First-principles data

Compound & Symmetry & Case & experiment & Theory & Remark & Result \\
\hline
Ca2Mg2Cu & R-3m & (11-20) surface, 10.4 Å film & - & r2SCAN & - & work function 3.34 eV \\
DyCuOSe & P4/nmm & - & a = 3.896 Å & PBEsol & not the ground state & lattice constant a 3.837 Å; lattice constant c 8.588 Å; density 8.434 g/cm³; mean distance to the nearest neighbour 2.349 Å; shortest distance between two atoms 2.226 Å \\
CrFe2Rh & I4/mmm & (100) surface, 7.2 Å film & - & PBEsol & doubtful & work function 4.57 eV \\
La4NiPdN4 & Cmmm & - & - & r2SCAN & - & density 7.382 g/cm³; mean distance to the nearest neighbour 2.155 Å; lattice constant a 5.293 Å; lattice constant b 12.49 Å; lattice constant c 5.286 Å; mean distance from Ni to its 2 nearest neighbours 1.909 Å \\